C8H5ClN4 (P-1): calculated and measured properties

Volume. Measurements give 11.48 Å³/atom (187 K, diffraction). Calculations give 10.74 Å³/atom with vdW-DF3-opt2, 11.02 Å³/atom with r2SCAN+D3(BJ), 11.31 Å³/atom with HSE06+D3(BJ), 10.98 Å³/atom with rVV10, 11.14 Å³/atom with r2SCAN+D4, 11.21 Å³/atom with PET-OMat-S+D3(BJ) (machine-learned potential), 10.84 Å³/atom with r2SCAN+rVV10 and 11.15 Å³/atom with r2SCAN+D3(BJ)-ATM.